Q: What does r2SCAN give for WP in I41md?
A: The density of electronic states g(E) within roughly 0.2 eV on either side of the Fermi level is 0.507 states/eV per atom, the Fermi velocity averaged over the Fermi surface is 4.946 10⁵ m/s, the Voigt–Reuss–Hill shear modulus is 130.0 GPa, the isotropic Young's modulus in the Voigt–Reuss–Hill (VRH) scheme is 333.1 GPa, the C11 is 438.5 GPa and the C12 is 183.3 GPa.

Task: estimate the LAK result for MgO5Zn4 in I-4m2.
Answer: calculated min. direct gap 1.781 eV
In the lab, Zn0.8Mg0.2O (alloy, Fm-3m) shows a smallest direct gap of 4.73 eV (film, abstract says band gap).

Task: estimate the PBE result for tetragonal La2CoO4 in I4/mmm (no spin) (remark: doubtful).
Answer: E − E(FM start) 283.1 meV per Co atom

Task: estimate the r2SCAN result for AlAsIn2Sb2 in P3m1 (+1% biaxial strain in the (0001) plane).
Answer: V/N 31 A^3/atom

Q: What does PBEsol give for cubic perovskite AlBiO3 (at 4 GPa) (remark: without LO-TO splitting)?
A: The highest-frequency Γ mode without LO–TO splitting is 731 cm⁻¹.

Q: What does PBE give for an atomically thin sheet of Mo3S5Te (on the lattice of Hf3S5Te) (remark: doubtful)?
A: The work function is 5.4 eV.

Task: estimate the rVV10 result for a sheet of WMoO6.
Answer: calculated min. direct gap 2.477 eV

Q: What does GFN1-xTB (tight binding) give for Ti4CN3 in Pm-3m (at 7.5 GPa)?
A: The bulk modulus B is 274 GPa.

Q: What does PET-MAD-S 1.6 (machine-learned potential) give for PdSi4TiZr2 in Pm (-2.4% biaxial strain in the (001) plane)?
A: The V/N is 16 A^3/atom.

Task: estimate the PET-MAD-S 1.6 (machine-learned potential) result for indium(III) antimonide in P4/mmm (at 0.5 GPa) (remark: without LO-TO splitting).
Answer: highest-frequency Γ mode without LO–TO splitting 127 cm⁻¹
Experiment gives InSb (zinc blende, F-43m) at ambient pressure a highest zone-centre phonon of 180 cm⁻¹ (Raman spectroscopy).

Q: What does PET-OMAD-S (machine-learned potential) give for Ge3SiSn2 in Cm (+1.5% uniaxial strain along [010], other dimensions held)?
A: The energy relative to the unstrained structure is 1.616 meV per atom and the uniaxial stress (+ tensile, − compressive) is 1.319 GPa.

Q: What does r2SCAN give for Al2LaO6Y in R32?
A: The formation energy is -3.6 eV/atom.

Q: What does PBEsol give for GeO6PbSiSr in Pmmm (+1.5% biaxial strain in the (001) plane)?
A: The unit-cell parameter a is 3.823 angstrom, the lattice parameter b is 5.368 angstrom, the lattice constant c is 5.265 angstrom, the crystal density is 7.555 g/cc, the average nearest-neighbor distance is 2.011 angstrom and the minimum first-shell coordination distance d_min of O is 1.822 angstrom.

Task: estimate the SevenNet-0 (machine-learned potential) result for PdFe in P-6m2.
Answer: lowest zone-centre optic mode frequency (negative when imaginary) 103.4 cm⁻¹

Q: What does PBE+U give for CoCsF4Li in P2_1/c?
A: The maximum local spin moment is 2.750 μ_B.

Q: What does PET-MAD-S 1.6 (machine-learned potential) give for CaF2-type nickel disilicide (-2% uniaxial strain along [110])?
A: The lowest zone-centre optic mode frequency (negative when imaginary) is 320.1 cm⁻¹.

Q: What does PW91 give for CaMn4O8 in R-3m (+1% biaxial strain in the (0001) plane)?
A: The magnetization M is 0.8 μ_B/atom.

Q: What does LDA give for Y2ScAlN4 in R-3m (+1.5% biaxial strain in the (10-10) plane, other dimensions held)?
A: The calculated min. direct gap is 1.164 eV.

Task: estimate the PBEsol result for copper monoselenide in F-43m.
Answer: formation energy -0.1 eV/atom
Measurements on CuSe (P63/mmc) find a formation enthalpy of -39.6 kJ/mol, or -0.205 eV per atom (at 298 K, by calorimetry).

Task: estimate the PBE result for NbO4V in Cmmm (remark: doubtful: it includes the strain energy of another functional's geometry).
Answer: formation energy -2.5 eV/atom

Q: What does PET-MAD-S 1.6 (machine-learned potential) give for N5Sc4Y in R-3m (+1.6% biaxial strain in the (10-10) plane, other dimensions held)?
A: The energy relative to the unstrained structure is 8.530 meV per atom and the average in-plane stress (σ_xx + σ_yy)/2 (tensile > 0) is 6.880 GPa.

Q: What does PBEsol give for B2 ScAl in Pm-3m (-1.5% biaxial strain in the (001) plane, other dimensions held)?
A: The calculated energy gap is 0.0 eV.

Task: estimate the r2SCAN result for Hf2O6Zr in P-3m1 (at 10 GPa).
Answer: unit-cell parameter a 3.532 angstrom, lattice constant c 8.652 angstrom, crystal density 9.665 g/cc, average nearest-neighbor distance 2.154 angstrom, minimum first-shell coordination distance d_min of Zr 2.170 angstrom and first-shell Zr bond distance (max.) 2.187 angstrom

Q: What does rev-vdW-DF2 give for Pt2ZnSn in F-43m?
A: The lowest zone-centre optic mode frequency (negative when imaginary) is 77.54 cm⁻¹.

Q: What does revPBE give for O4RuV in Cmmm (+1% biaxial strain in the (001) plane)?
A: The density of electronic states g(E) within roughly 0.2 eV on either side of the Fermi level is 0.545 states/eV per atom.

Task: estimate the PBE result for Ca2LaNaO12Ti4 in P-42m (+0.8% biaxial strain in the (100) plane).
Answer: direction-averaged hole mass m_h (harmonic mean) 1.837 m0, energy relative to the unstrained structure 1.605 meV per atom and average in-plane stress (σ_xx + σ_yy)/2 (tensile > 0) 2.698 GPa

Task: estimate the HSE06 result for O6Sn2TiZr in P4/mmm.
Answer: calculated energy gap 2.2 eV

Q: What does PBE give for cubic silver(I) oxide in Pn-3m?
A: The V/N is 19 A^3/atom.
Experimentally, it has a volume of 17.50 Å³/atom (diffraction).

Task: estimate the PBE result for Co2FeMnNi4 in Pmm2.
Answer: magnetization M 1.4 μ_B/atom

Q: What does PBE+D3(BJ) give for Nb2SSe7W2 in Pm?
A: The density of electronic states g(E) within roughly 0.4 eV on either side of the Fermi level is 0.445 states/eV per atom.

Q: What does PBEsol give for zinc silicon nitride in R3m (+3% biaxial strain in the (10-10) plane)?
A: The lattice constant c is 15.94 angstrom, the crystal density is 4.634 g/cc, the average nearest-neighbor distance is 1.789 angstrom, the minimum first-shell coordination distance d_min of N is 1.673 angstrom, the first-shell N bond distance (max.) is 2.177 angstrom and the perpendicular strain ε_⊥ along the (10-10) normal is -1.993 %.

Task: estimate the r2SCAN+rVV10 result for hexagonal gallium(III) phosphide.
Answer: calculated energy gap 1.7 eV
In experiments on GaP (wurtzite, P63mc), the band gap is 2.13 eV (nanostructure, 4 K).